1. Ti5Rh in P4/mmm, W substituting for Ti (next to 1 Rh and 12 Ti), 1 in 20: DFT-r2SCAN mean density of states in a window of roughly ±0.4 eV centred on EF 1.221 states/eV per atom
2. Sr2Pd4P3Sb in P-4m2, neutral palladium vacancy (site 3 of 3), periodic cell with 30 atoms: DFT-r2SCAN mean density of states in a window of roughly ±0.4 eV centred on EF 0.459 states/eV per atom
3. Rb2LiVCl6 in R-3m: r2SCAN+D3(BJ) mean density of states in a window of roughly ±0.4 eV centred on EF 0.200 states/eV per atom, spin polarization near the Fermi level 100 %, largest local spin magnetic moment μ_spin 1.840 Bohr magnetons
4. indium bismuthide in P4/nmm: DFT-PBEsol mean density of states in a window of roughly ±0.4 eV centred on EF 0.352 states/eV per atom
5. Ga2SbS4 in I4/m, germanium-for-antimony substitution, 1/4 substitution: DFT (LDA) (remark: doubtful: the average over energy may be far from the value at the Fermi level itself, and can even change the other way) mean density of states in a window of roughly ±0.4 eV centred on EF 0.327 states/eV per atom
6. TaNi9Sb2 in P4/mmm, neutral nickel vacancy (site 1 of 4), periodic cell with 48 atoms: N12 mean density of states in a window of roughly ±0.4 eV centred on EF 0.656 states/eV per atom
7. CV2 in P-3m1, ruthenium-for-vanadium substitution, 1/18 substitution: DFT-r2SCAN (remark: doubtful: the average over energy may be far from the value at the Fermi level itself, and can even change the other way) mean density of states in a window of roughly ±0.4 eV centred on EF 0.534 states/eV per atom
8. tetragonal SRO in I4/mcm: DFT (LDA) mean density of states in a window of roughly ±0.4 eV centred on EF 0.669 states/eV per atom, spin polarization near the Fermi level -9.23 %, largest local spin magnetic moment μ_spin 0.736 Bohr magnetons [measured: SrRuO3 (Pnma): ordered moment 1.4 μB (for Ru, neutron powder diffraction)]
9. Fr2AgF6 in Fm-3m: OFR2 (remark: doubtful: a missing or small moment may come from starting with too little spin, or none) mean density of states in a window of roughly ±0.4 eV centred on EF 0.611 states/eV per atom
10. SrY2Sn9 in P4/mmm, neutral tin vacancy (site 4 of 4), periodic cell with 24 atoms: HISS mean density of states in a window of roughly ±0.4 eV centred on EF 0.392 states/eV per atom
11. Sr3Ga8 in C2/m, tin-for-gallium substitution (site 2 of 4), 1/24 substitution: DFT-r2SCAN mean density of states in a window of roughly ±0.4 eV centred on EF 0.323 states/eV per atom
12. SrRu2GeP in I4mm, palladium-for-ruthenium substitution, 1/10 substitution: rev-vdW-DF2 mean density of states in a window of roughly ±0.4 eV centred on EF 0.381 states/eV per atom
13. YTi2Co2 in I4/mmm: DFT-HSE06 mean density of states in a window of roughly ±0.4 eV centred on EF 0.629 states/eV per atom
14. Mo4AlGeC2 in P-6m2, neutral nitrogen in an interstitial position, periodic cell with 32 atoms: DFT-PBEsol mean density of states in a window of roughly ±0.4 eV centred on EF 0.553 states/eV per atom
15. MgYCu in Pbcm, gold-for-magnesium substitution, 1/8 substitution: r2SCAN+SOC mean density of states in a window of roughly ±0.4 eV centred on EF 0.629 states/eV per atom
16. MnPd3 in P63/mmc, neutral Pd-on-Mn antisite, 24-atom cell: DFT-PBEsol mean density of states in a window of roughly ±0.4 eV centred on EF 1.131 states/eV per atom, spin polarization near the Fermi level 10.17 %, total magnetic moment per cell 24.74 Bohr magnetons, largest local spin magnetic moment μ_spin 3.961 Bohr magnetons